Calculated properties

4H-SiC (P63mc), neutral C vacancy (site 1 of 2), 32-atom cell / DFT (PBEsol) / calculated largest spacing between adjacent energy levels near the Fermi level: 0.820 eV / calculated energy gap between occupied and unoccupied states: 0.058 eV; vs lab value: undoped SiC (4H polytype, P63mc): band gap = 3.26 eV